At the vdW-DF-cx level, MoHfS2Te2 (space group P-6m2, no. 187) shows a mean density of states in a window of roughly ±0.2 eV centred on EF of 0.545 states/eV per atom.
According to r²SCAN, HfSi2O6 (space group C222, no. 21) (at 5 GPa) has an electron band mass of 0.56 m_0.
According to r²SCAN, Cu4CaBaO6 (space group P21/m, no. 11) (on the lattice of CaPbCu4O6) (remark: doubtful: the k-mesh, or the interpolation on it, may be too coarse) has a bulk modulus K of 67 GPa.
At the SevenNet-l3i5 (machine-learned potential) level, FeCo3Sc2 (space group P63/mmc, no. 194) shows a lowest zone-center optical phonon frequency (negative if imaginary) of 84.23 cm⁻¹.
According to GGA-PBEsol, Pt2Zr2O (space group P4/mmm) has a C33 of 323.8 GPa, a C44 of 57.60 GPa, a ν (Hill average) of 0.369, a longitudinal wave velocity of the polycrystalline aggregate of 4.689 km s⁻¹, a speed of sound (shear waves, polycrystal) of 2.137 km s⁻¹ and a Debye temperature (elastic) of 287.2 K.
At the r2SCAN+D3(BJ) level, C4N5S3 (space group P-1) (at 4 GPa) shows a lattice constant a of 3.928 angstrom, a b-axis lattice constant of 8.061 angstrom, a unit-cell parameter c of 9.467 angstrom, a volumetric mass density of 2.534 g/cm3, a mean nearest-neighbour distance of 1.425 angstrom and a shortest bond length from S to its first coordination sphere of 1.614 angstrom. In experiments on C4N5S3 (P-1), a = 4.446, b = 8.407, c = 9.671 Å (single crystal, 293 K, single-crystal X-ray diffraction, on the paper's own axes).
At the HSE level, 2H-BaNiO3 (space group P63/mmc) (+2% biaxial strain in the (11-20) plane) (remark: doubtful) shows an electron band mass of 1.34 m_0.
At the r2SCAN-L level, MAX-phase GaTa2C (+0.75% uniaxial strain along [1-100]) shows a calculated bandgap of 0.00 eV.
According to rMS-RPBEl, Pt3Hf2SSe9 (space group Cm, no. 8) has an electron band mass of 0.63 m_0.
At the HISS level, AgGaS2 (space group P3m1) (-3% uniaxial strain along [11-20]) (remark: doubtful: the cells may differ in a second way, such as a distortion that only some of them made, so their differences needn't come from the stated change) shows an electron band mass of 0.54 m_0.
At the r²SCAN level, IrCo (space group Pm-3m) (remark: not the ground state) shows a C12 of 229.1 GPa, a C44 of 171.8 GPa, a largest single-site spin moment (m_max) of 2.314 Bohr magnetons, a ν (Hill average) of 0.332, a longitudinal wave velocity of the polycrystalline aggregate of 4.930 km s⁻¹ and a speed of sound (shear waves, polycrystal) of 2.473 km s⁻¹.
According to HISS, C6H7NS3 (space group P21/m) has a calculated bandgap of 2.90 eV.
At the r²SCAN level, Ti3Zr3N (space group P1, no. 1) (at 4.5 GPa) shows a mean density of states in a window of roughly ±0.2 eV centred on EF of 0.864 states/eV per atom.
At the v2-sregTM level, Ni2RhFe7 (space group P3m1, no. 156) (remark: doubtful) shows a calculated bandgap of 0.00 eV.
According to PET-OMat-S (machine-learned potential), Ti3Te4 (space group R-3) (+1% biaxial strain in the (0001) plane) has an E(ε) − E(0) of 0.803 meV/atom and an avg. in-plane stress (+ = tension) of 0.433 GPa.
According to GGA-PBEsol, Pt7Co (space group I4/mmm, no. 139) (+1.6% biaxial strain in the (001) plane) has a lattice constant a of 3.934 angstrom, a unit-cell parameter c of 15.22 angstrom, a volumetric mass density of 20.08 g/cm3, a mean nearest-neighbour distance of 2.707 angstrom, a shortest bond length from Co to its first coordination sphere of 2.687 angstrom and a maximum first-shell bond length around cobalt of 2.782 angstrom.